Calculated properties

DFT-HSE06 run on InOF [P21/c] (remark: doubtful) finished: calculated direct gap Eg,dir = 2.782 eV
DFT-HSE06 run on AlGaIn2P3Sb [#8], biaxial ε∥ = +2%, (001) plane finished: calculated direct gap Eg,dir = 0.961 eV, energy difference ΔE with respect to the unstrained lattice = 6.260 meV atom⁻¹, ⟨σ∥⟩ (tension positive) = 1.966 GPa
DFT-HSE06 run on Cd2Mg2SSe3 [#156] finished: calculated direct gap Eg,dir = 2.251 eV
DFT-r2SCAN run on CdK2Rb2Sb2 [#166] finished: calculated direct gap Eg,dir = 1.206 eV
DFT-HSE06 run on BiBr2Cd3Cl [#6] finished: calculated direct gap Eg,dir = 0.710 eV
DFT-HSE06 run on AlF9Sc2 [#164], biaxial ε∥ = -0.8%, (0001) plane finished: calculated direct gap Eg,dir = 9.021 eV, energy difference ΔE with respect to the unstrained lattice = 0.850 meV atom⁻¹, ⟨σ∥⟩ (tension positive) = -0.975 GPa
LDA+SOC run on rock-salt GeS (remark: doubtful: the gap is so narrow that the bands may be crossed or inverted) finished: calculated direct gap Eg,dir = 0.071 eV; vs measured: GeS (Pnma): smallest direct gap = 1.6 eV (single crystal, room-temperature absorption)
r2SCAN0 run on As2Ga4PSb [#115] finished: calculated direct gap Eg,dir = 1.960 eV
DFT-r2SCAN run on Pb2S2SnTe [#164], +2.4% axial strain in the [0001] direction finished: calculated direct gap Eg,dir = 0.446 eV
DFT-r2SCAN run on chalcopyrite N2SnZn, biaxial ε∥ = -1%, (001) plane finished: calculated direct gap Eg,dir = 0.377 eV
LMBJ run on Cd4Se5Sn [#82] finished: calculated direct gap Eg,dir = 2.159 eV
HISS run on Ga5Al2As4Sb3 [R3m], -1.5% biaxial strain in the (10-10) plane finished: calculated direct gap Eg,dir = 0.594 eV, energy difference ΔE with respect to the unstrained lattice = 5.469 meV atom⁻¹, ⟨σ∥⟩ (tension positive) = -2.373 GPa